Simulation summary

AlInBeS₄ (#82) / DFT-HSE06 / net moment: 0.00 μB per atom
AgSrGe (#187) / DFT-r2SCAN / net moment: 0.00 μB per atom
cubic perovskite rubidium tin iodide / r²SCAN+rVV10 / net moment: 0.00 μB per atom
SrCrCl4 (I4/mcm) / r²SCAN+rVV10 / net moment: 0.00 μB per atom
Li3FeN2 (Ibam) / r²SCAN+rVV10 / net moment: 0.00 μB per atom
BeBaSi₂Te₆ (#5) / HSEsol / net moment: 0.00 μB per atom
InCa₃As₃ (#62) / r²SCAN+rVV10 / net moment: 0.00 μB per atom
C14 zirconium dialuminide / DFT-r2SCAN / net moment: 0.00 μB per atom
Ti2B2C (P63/mmc) / DFT-PBE / net moment: 0.00 μB per atom
scheelite erbium orthovanadate / DFT-PBE (remark: 4f moments left out) / net moment: 0.00 μB per atom
HfBa₂SiO₆ (#225) / DFT-HSE06 / net moment: 0.00 μB per atom
Pb2FeReO6 (Imma) / r²SCAN+U / net moment: 0.00 μB per atom
ZnPd₃Y₂Si₂ (#4) / DFT-r2SCAN / net moment: 0.00 μB per atom
FeVO₄ (iron(III) vanadate) (#109) / r²SCAN+rVV10 / net moment: 0.00 μB per atom
FeGa2 (Fmmm) / DFT-r2SCAN / net moment: 0.00 μB per atom
Mn₆Li₅N₆ (#21) / DFT-r2SCAN / net moment: 0.00 μB per atom
CoTeO₄ (#109) / r²SCAN+rVV10 / net moment: 0.00 μB per atom
LiAuF₆ (lithium hexafluoroaurate) (#163) / DFT-r2SCAN / net moment: 0.00 μB per atom
1144-type Fe₄CaKAs₄ / DFT-r2SCAN / net moment: 0.00 μB per atom
AuCsSe (#63) / r²SCAN+rVV10 / net moment: 0.00 μB per atom
BaGeTeO₆ (#149) / r²SCANh / net moment: 0.00 μB per atom
Pb₂ZnWO₆ (lead zinc tungstate) (#148) / DFT-HSE06 / net moment: 0.00 μB per atom
CoPt3 (Pm-3m) / DFT-r2SCAN / net moment: 0.77 μB per atom [observed: saturation moment per atom 0.7 μB]
Mn2VN4 (Fd-3m) / DFT-r2SCAN / net moment: 0.99 μB per atom
Al₂PtLaSi (#107) / DFT-PBE / net moment: 0.00 μB per atom
CoNi4Al8 (R-3m) / DFT-r2SCAN / net moment: 0.00 μB per atom
EuPtAu (Pnma) / DFT-PBE / net moment: 2.25 μB per atom
Mn₂OF₂ (#122) / r²SCAN+U / net moment: 0.00 μB per atom
Zn₄Pt₃Rh (#139) / DFT-r2SCAN / net moment: 0.00 μB per atom
Pt₃MgCa₆ (#186) / DFT-PBE / net moment: 0.00 μB per atom
Ni₃Li₂Si (#194) / DFT-r2SCAN / net moment: 0.00 μB per atom
CoSbTe (P213) / DFT-r2SCAN / net moment: 0.00 μB per atom